At the HSE06@PBE level, Rb3TaNb2O9 [Cm] shows a calculated band gap of 4.06 eV.
According to HSE06@PBE, Pb2P2S7 [C2] (+0.5% uniaxial strain along [001]) has a calculated band gap of 2.39 eV.
According to GGA-PBEsol, BaSrTi2O6 [P4/mmm] ((001) in-plane biaxial strain of +3%) has a calculated band gap of 1.64 eV. In experiments on BaSrTi2O6 (alloy, Pm-3m), the band gap is 3.46 eV (film, optical absorption edge).
At the LDA+SOC level, TaWSe4 [P-6m2] shows a calculated band gap of 0.00 eV.
According to DFT-LDA, In6AlAs4Sb3 [Imm2] ((001) in-plane biaxial strain of -1%) has a calculated band gap of 0.00 eV.
According to GGA-PBEsol, GeTeO4 [Cmmm] (at the lattice parameters of ZrTeO4) has a calculated band gap of 0.19 eV.
According to r2SCAN+D3(BJ), InGaGe [P6_3/mmc] (remark: doubtful: it relaxed to a cell whose proportions differ from the given one's by over 8%) has a calculated band gap of 0.00 eV.
At the r2SCAN meta-GGA level, In2PSb [R3m] ([0001] axis strained uniaxially by -0.75%) shows a calculated band gap of 0.00 eV.
According to DFT-LDA, In2SbAs [Pmm2] has a calculated band gap of 0.00 eV. In the lab, InAs0.50Sb0.50 (alloy, zinc blende, F-43m) shows a band gap of 0.11 eV (film, 5 K, magneto-infrared transmission).
According to GW (G0W0@PBE), 1T-HfSe2 has a calculated band gap of 0.91 eV. In the lab, HfSe2 (P-3m1) shows a band gap of 1.13 eV (n-type).
According to DFT-LDA, AlBN2 [P-6m2] (under 8 GPa pressure) has a calculated band gap of 1.59 eV.
According to GW (G0W0@PBEsol), akimotoite (MgSiO3) has a calculated band gap of 8.97 eV. When MgSiO3 (enstatite, Pbca) is measured, the band gap is 8.8 eV (300 K, normal-incidence specular reflectance).
According to GGA-PBEsol, RuCo4Cu [C2/m] ([100] axis strained uniaxially by +2.4%) has a calculated band gap of 0.00 eV.
According to DFT-LDA, In2GaAlSb4 [P3m1] ((0001) in-plane biaxial strain of -1.2%) has a calculated band gap of 0.00 eV.
At the DFT-LDA level, Co3Zn2 [R-3m] (no spin) shows a calculated band gap of 0.00 eV.
At the GW (G0W0@PBE) level, zincblende AlN (+2% (111) biaxial strain, out-of-plane dimension fixed) shows a calculated band gap of 4.53 eV. As measured, unstrained AlN (zincblende, F-43m) has a band gap of 5.4 eV (298 K).
At the PBEsol0 level, HfPtSi [F-43m] (at the lattice parameters of TiPtSi) shows a calculated band gap of 2.90 eV.
At the GGA-PBE level, GaPO4 [C222_1] shows a calculated band gap of 4.42 eV. In the lab, GaPO4 (P3121) shows a band gap of 7.1 eV.
At the mBJ level, MnSb2F12 [P-1] shows a calculated band gap of 4.15 eV.
According to rev-vdW-DF2, BePb4SSe4 [I4mm] (under 3 GPa pressure) has a calculated band gap of 0.31 eV.
At the rSCAN level, Li2CdSrH6 [P4/mmm] shows a calculated band gap of 0.00 eV.
According to GW (G0W0@PBE), CuAu-ordered InGaP2 ((001) in-plane biaxial strain of -1%) has a calculated band gap of 1.40 eV. In experiments on unstrained Ga0.5In0.5P (alloy, F-43m), the band gap is 1.85 eV (direct).
According to DFT-LDA, m-Ni4B3 ((001) in-plane biaxial strain of +2%) has a calculated band gap of 0.00 eV.
At the GGA-PBE level, W3SeO12 [Pmm2] shows a calculated band gap of 0.56 eV.
According to GFN1-xTB (tight binding), ZrSi5C6 [P3m1] has a calculated band gap of 0.81 eV.
At the HSE06@PBE level, Ba3SrMo4O16 [P1] ((010) in-plane biaxial strain of +1.5%) shows a calculated band gap of 5.81 eV.
At the rev-vdW-DF2 level, Tl2SbBr [P-6m2] shows a calculated band gap of 0.00 eV.
According to DFT-LDA, Si4C3Ge [Pm] ((001) in-plane biaxial strain of -1%) has a calculated band gap of 0.00 eV.
According to r2SCAN meta-GGA, MgWO4 [I4_1/amd] has a calculated band gap of 4.96 eV. In experiments on MgWO4 (P2/c), the optical gap is 4.17 eV (at an unstated temperature, by ultraviolet–visible spectroscopy, on a sample made by solid-state reaction).
According to GLLB-SC, rocksalt MgS ((001) in-plane biaxial strain of +1%) has a calculated band gap of 5.28 eV.
According to HSE06@PBE, Lu2Ge2O5 [P-3m1] (at 6 GPa) has a calculated band gap of 1.43 eV.
At the GGA-PBE level, TiNiGe [Pnma] (-1.2% biaxial strain in the (010) plane) shows a calculated band gap of 0.00 eV.